1. Fe$_{2}$O$_{3}$ in C2/m, No. 12, wavelength: 206: HSE06 with independent particles absorption coefficient at 206 nm on HSE06's bands 79.43 per μm, electronic permittivity by independent particles on HSE06's bands 4.64, Abbe number on HSE06's bands 15.0 [expt.: Fe2O3 (R-3c): electronic permittivity 6.7 (single crystal, along c, infrared reflectivity)]